DFT results

Task: estimate the r2SCAN+rVV10 result for the neutral point defect v_W in WNbS3Te (space group P3m1) (cell size N_atoms = 24) (remark: doubtful).
Answer: density of states N(E) averaged over approximately E_F ± 0.4 eV 0.755 states/eV per atom

Task: estimate the r²SCAN result for Mg3ZnSe3S (space group Amm2).
Answer: calculated VBM–CBM gap 1.83 eV

Task: estimate the GGA-PBE result for the neutral point defect Co_Al in CoCuAl4 (space group P4/mmm) (cell size N_atoms = 24).
Answer: density of states N(E) averaged over approximately E_F ± 0.4 eV 0.522 states/eV per atom

Task: estimate the GGA-PBEsol result for the (110) surface plane of LaGaSb2 (space group C222_1) (4.3 Å thick layer).
Answer: γ_surf 0.88 J/m²

Task: estimate the PBE+D3(BJ) result for the (110) surface plane of α-Ca (9.6 Å thick layer).
Answer: density of states N(E) averaged over approximately E_F ± 0.2 eV 1.465 states/eV per atom

In the lab, AlAs (F-43m) shows an ionisation energy of 6 eV.
Task: estimate the HSE06+D3(BJ) result for the (110) surface plane of AlAs (8.1 Å thick layer).
Answer: ionization potential (IP) 5.85 eV

Task: estimate the MACE-MPA-0 (machine-learned potential) result for the (010) surface plane of Cu2Al5 (space group P-1) (17.0 Å thick layer) (remark: doubtful).
Answer: γ_surf 0.82 J/m²

Q: What does HSE06@PBE give for an isolated sheet of SnGePI (space group Pmn2_1) (1 layer thick)?
A: The calculated VBM–CBM gap is 1.52 eV.

Task: estimate the r²SCAN result for TiCoSi (space group P31m).
Answer: density of states N(E) averaged over approximately E_F ± 0.4 eV 0.632 states/eV per atom

Q: What does GGA-PBE give for the (001) surface plane of rock-salt ScS (7.7 Å thick layer)?
A: The workfunction is 2.84 eV.

Task: estimate the MACE-MPA-0 (machine-learned potential) result for the (100) surface plane of InAl3As4 (space group I4/mmm) (5.4 Å thick layer).
Answer: γ_surf 0.18 J/m²

Task: estimate the PBE+D3(BJ) result for the neutral point defect Va_Ta in VTaSe4 (space group P-6m2) (24-atom simulation cell, with respect to the elemental phases).
Answer: defect formation enthalpy ΔH_f 4.04 eV

Task: estimate the r2SCAN+rVV10 result for the (110) surface plane of Cd2SSe (space group P4/mmm) (8.3 Å thick layer).
Answer: ionization potential (IP) 5.25 eV

Q: What does GGA-PBE give for the (110) surface of Fe3Si (space group Fm-3m) (7.9 Å film)?
A: The mean nearest-neighbour distance is 2.412 angstrom, the separation of the film's two opposite outermost atomic planes is 6.043 angstrom and the separation of the closest pair of atoms is 2.402 angstrom.

Q: What does GGA-PBEsol give for Te2Se7 (space group P1)?
A: The unit-cell edge length a is 6.668 angstrom, the cell length b is 6.701 angstrom and the unit cell dimension c is 6.749 angstrom.

Experimentally, FeB (Pnma) has an ordered moment of 1.1 μB (for Fe, 4 K, magnetisation).
Task: estimate the optB88-vdW result for beta-FeB.
Answer: density of states N(E) averaged over approximately E_F ± 0.2 eV 0.819 states/eV per atom, spin polarization near E_F -74.66 % and largest local magnetic moment (spin contribution) 1.204 μ_B

Experimentally, CdTe (F-43m) has a volume of 34.01 Å³/atom (diffraction).
Q: What does GGA-PBE give for wurtzite CdTe (space group P63mc)?
A: The volume is 36.3 Å³/atom.

Task: estimate the GGA-PBEsol result for the (100) surface plane of ferroelectric NaNO2 (7.1 Å thick layer).
Answer: γ_surf 0.18 J/m²

Q: What does LDA (VWN) give for Sc6Ga2AlInN10 (space group Amm2) (remark: doubtful: it includes the strain energy of another functional's geometry)?
A: The mixing enthalpy with respect to I4mm Sc3GaAlN5 and I4mm Sc3GaInN5 is 8.597 meV/atom.

Q: What does r²SCAN give for GaAlInB5N8 (space group Pm)?
A: The ⟨ε_∞⟩ is 5.254 and the polarization-averaged long-wavelength refractive index is 2.292.

Q: What does GGA-PBE give for NiAl5 (space group C2/m)?
A: The unit-cell edge length a is 14.13 angstrom, the cell length b is 2.850 angstrom, the unit cell dimension c is 4.735 angstrom, the mass density is 3.573 g cm⁻³, the mean nearest-neighbour distance is 2.665 angstrom and the cell angle beta (conventional cell) is 109.3 deg.

Q: What does GGA-PBE give for the (010) surface plane of HfZrSi2 (space group P2_1/m) (5.7 Å thick layer)?
A: The density of states N(E) averaged over approximately E_F ± 0.2 eV is 0.404 states/eV per atom.

Q: What does rev-vdW-DF2 give for an isolated sheet of WSeTe (space group Pnnm) (1 layer thick)?
A: The directionally averaged hole effective mass (harmonic mean) is 0.456 mₑ.

Task: estimate the GGA-PBE result for the (100) surface of HfTiO4 (space group Pmma) (3.9 Å film) (remark: doubtful: it includes the strain energy of another functional's geometry).
Answer: γ_surf 0.72 J/m²

Task: estimate the PET-OMat-S+D3(BJ) (machine-learned potential) result for Cd4Te3Se (space group P-43m).
Answer: Γ-point frequency of the computational cell's topmost phonon branch 166.7 1/cm and mixing enthalpy with respect to F-43m CdTe and F-43m CdSe 7.918 meV/atom

Task: estimate the PET-OMat-S (machine-learned potential) result for the (10-10) surface plane of L11 NiCu (space group R-3m) (5.0 Å thick layer).
Answer: γ_surf 2.07 J/m²

Task: estimate the PBE+D3 result for the neutral point defect v_S (next to 3 Tl) in TlGaSSe (space group P3m1) (32-atom simulation cell, with respect to the elemental phases) (remark: doubtful: it includes the strain energy of another functional's geometry).
Answer: defect formation enthalpy ΔH_f 1.25 eV

Q: What does r²SCAN give for the point defect As_N (next to 3 Ga and 1 Sc) in Ga2ScN3 (space group P6_3mc) (1-in-24 replacement)?
A: The calculated largest gap near E_F is 1.305 eV and the calculated gap between the highest occupied and lowest unoccupied levels is 1.305 eV.

Q: What does GGA-PBE give for Sr6AlGaN6 (space group P-6)?
A: The isotropic aggregate V_S is 2.885 km s⁻¹ and the Θ_D (elastic) is 354.1 K.

Q: What does GGA-PBEsol give for the (11-20) surface plane of AuGaPAs (space group R3m) (5.8 Å thick layer)?
A: The ionization potential (IP) is 5.08 eV.

Task: estimate the GGA-PBEsol result for the point defect Zn_Cu in Au3Cu (space group Pm-3m) (1-in-8 replacement).
Answer: density of states N(E) averaged over approximately E_F ± 0.4 eV 0.298 states/eV per atom

Task: estimate the r2SCAN+D3(BJ) result for the neutral point defect Hf_i in Hf4ZrTi3S16 (space group P-3m1) (cell size N_atoms = 24) (remark: doubtful).
Answer: net spin magnetisation per cell 0.000 μ_B